At the GFN1-xTB (tight binding) level, 4H-SiC in P63mc (+3.6% biaxial strain in the (0001) plane) shows a volume of 12.0 Å³/atom. Experiment gives unstrained SiC (27-layer polytype, R3m) a volume of 10.34 Å³/atom (diffraction).
According to GGA-PBE, Bi2RuAlO6 in P4/mmm (under 8 GPa pressure) has a volume of 11.4 Å³/atom.
At the GGA-PBEsol level, CdSiCS in P3m1 shows a volume of 15.4 Å³/atom.
At the GGA-PBEsol level, Ta2VN3 in P-6 shows a volume of 10.5 Å³/atom.
According to rigid-ion Morse (force field), Li8SiO6 in P63cm has a volume of 9.3 Å³/atom. Experimentally, it has a volume of 9.03 Å³/atom (diffraction).
At the PET-OMat-S+D3(BJ) (machine-learned potential) level, TiNiGe in Pnma (under 9 GPa pressure) shows a volume of 12.8 Å³/atom.
According to rigid-ion Morse (force field), SnGeSi2O8 in Cmm2 (-1% uniaxial strain along [100]) has a volume of 9.4 Å³/atom.
According to MACE-MPA-0 (machine-learned potential), Ti2RhCu in P4/mmm has a volume of 14.7 Å³/atom.